Simulation summary

Calculations on cubic PdSi (P213) (in the unit cell of CoSi) with r²SCAN+rVV10 yield a calculated energy band gap of 0.00 eV. Experiment gives unstrained PdSi (B31, Pnma) a band gap of 0 eV (a metal, no gap).
Calculations on a 2D form of SnS (+3% equibiaxial in-plane strain) with PET-OMat-S (machine-learned potential) yield a strain energy of 9.805 meV atom⁻¹ and an avg. in-plane σ_2D (tension > 0) of 1.088 N/m.
Calculations on orthorhombic ZnSiN2 (Pna21) with GLLB-SC yield a calculated energy band gap of 4.97 eV.
With PBE, we obtain for orthorhombic Pb2BiTaO6 (Pmm2) a direction-averaged hole mass m_h (harmonic mean) of 1.333 m_0.
Calculations on monoclinic PbS2O5 (P21/c) with PBE+rVV10L yield a calculated E_g (direct) of 3.702 eV.
Calculations on spinel MnIn2O4 (biaxial ε_∥ = +0.75%, (001) plane) with PBE yield a lowest optical phonon frequency at Γ (imaginary shown as negative) of 77.74 1/cm.
Calculations on ScCu2GaO4 (P312) (+3% biaxial strain in the (0001) plane, other dimensions held) with PET-OMAD-S (machine-learned potential) yield a strain energy of 18.16 meV atom⁻¹ and an avg. in-plane stress (+ = tension) of 7.736 GPa.
Calculations on hexagonal AlN (P63/mmc) (at a pressure of 2 GPa) with GW (G0W0@PBE) yield a calculated energy band gap of 2.92 eV. Measurements on AlN (hexagonal, P63mc) at ambient pressure find a band gap of 6.3 eV.
Calculations on hexagonal W3MoSe8 (P-6m2) (in the unit cell of W3MoS8) with rVV10 yield a calculated energy band gap of 0.62 eV.
Calculations on TaSi5C6 (P3m1) (-0.8% biaxial strain in the (11-20) plane) with PBEsol yield a density of electronic states g(E) within roughly 0.4 eV on either side of the Fermi level of 0.181 states/eV per atom, a strain energy of 2.294 meV atom⁻¹ and an avg. in-plane stress (+ = tension) of -4.159 GPa.
Calculations on trigonal HfZrS3Se (P3m1) (ε_[0001] = +1%, uniaxial) with PBE+D3(BJ) yield a CBM effective mass of 0.49 m_0.
Calculations on hexagonal Bi2GaInO6 (P-6m2) with PBE yield a calculated E_g (direct) of 1.967 eV.
Calculations on orthorhombic InGaNAs (Pmm2) with rSCAN yield a density of electronic states g(E) within roughly 0.2 eV on either side of the Fermi level of 0.220 states/eV per atom and a mean magnitude of the group velocity on the Fermi surface of 4.856 10⁵ m/s.
Calculations on rhombohedral AlInO3 (R32) with BLYP yield a CBM effective mass of 0.28 m_0.
With revPBE, we obtain for tetragonal LiVH4 (I41md) (remark: not the ground state) a density of electronic states g(E) within roughly 0.4 eV on either side of the Fermi level of 0.338 states/eV per atom, a near-E_F spin polarization of 96.76 % and a max. atomic spin moment m_s of 1.719 μ_B.
With rSCAN, we obtain for paraelectric LiTaO3 a calculated E_g (direct) of 3.384 eV. In the lab, LiTaO3 (R3c) shows a smallest direct gap of 4.9 eV (298 K).
With SevenNet-l3i5 (machine-learned potential), we obtain for cubic V6FePt (Pm-3) a mean atomic volume of 13.1 Å³/atom.
Calculations on rhombohedral GeS (R3m) with rev-vdW-DF2 yield a mean atomic volume of 20.4 Å³/atom. Experiment gives GeS (Pnma) a volume of 20.48 Å³/atom (diffraction).
Calculations on orthorhombic Ca3Pd2Ni2Bi8 (Pbam) with PBE yield a mean atomic volume of 25.8 Å³/atom.
With PBEsol, we obtain for orthorhombic Al4PAs2Sb (Pmm2) (remark: doubtful) a direction-averaged hole mass m_h (harmonic mean) of 0.244 m_0.
Calculations on cubic MgGe2TeO6 (Fm-3m) with HSE06@PBE yield a calculated E_g (direct) of 3.574 eV.
Calculations on rhombohedral Cu3TaSe3S (R3m) with PBEsol yield a mean atomic volume of 21.5 Å³/atom.
Calculations on cubic SnO (F-43m) with LDA yield a mean atomic volume of 19.1 Å³/atom. When SnO (P4/nmm) is measured, the volume is 18.13 Å³/atom (296 K, diffraction).
With MACE-MPA-0 (machine-learned potential), we obtain for B2 PdAl (biaxial ε_∥ = +0.5%, (110) plane) a lowest optical phonon frequency at Γ (imaginary shown as negative) of 199.3 1/cm.
Calculations on monoclinic Ga4TeSe2S (Cm) (biaxial ε_∥ = +1.2%, (001) plane) with rev-vdW-DF2 yield a longest Se–neighbour distance in the first coordination sphere of 2.477 Å and a lattice strain Δd/d_0 of the (001) planes of -0.782 %.
Calculations on monoclinic AlB4P5 (Cm) with PBE yield a mean atomic volume of 13.3 Å³/atom.
With r2SCAN, we obtain for SnGeS2 (Pm) (remark: doubtful: it includes the strain energy of another functional's geometry) a ΔH_f of -0.34 eV per atom.
Calculations on tetragonal Pb3SnTe4 (P4/mmm) (biaxial ε_∥ = +2.4%, (001) plane) with AM05 yield a CBM effective mass of 0.13 m_0.
With r2SCAN, we obtain for matlockite-type BaFCl (P4/nmm) a cell length a of 4.400 Å, a lattice constant c of 7.229 Å, a density of 4.551 g/cm3 and a mean nearest-neighbour (NN) spacing of 2.839 Å. As measured, it has a = 4.38, c = 7.23 Å (E01 type, X-ray diffraction) and a density of 4.51 g/cm³ (tetragonal, 291 K).
Calculations on graphite (C) (P63/mmc) with LDA (remark: without LO-TO splitting) yield a highest optical phonon frequency at Γ of 1583 1/cm. In the lab, C (P63/mmc) shows a highest zone-centre phonon of 1587 cm⁻¹ (graphite, single crystal, E1u mode, infrared-active).
With LDA, we obtain for a 2D form of PtAsF (in-plane uniaxial ε = +3%, ⊥ shortest lattice translation, other dimensions kept constant) a strain energy of 4.723 meV atom⁻¹ and a uniaxial stress (tension positive) of 1.513 N/m.
With BLYP, we obtain for beta-FeB (Pnma) ((001) in-plane biaxial strain of +1.6%, no out-of-plane cell relaxation) a net spin moment of 0.58 μB/atom. As measured, unstrained FeB (FeB type, Pnma) has a saturation moment per atom of 0.56 μB (bulk magnetic measurements).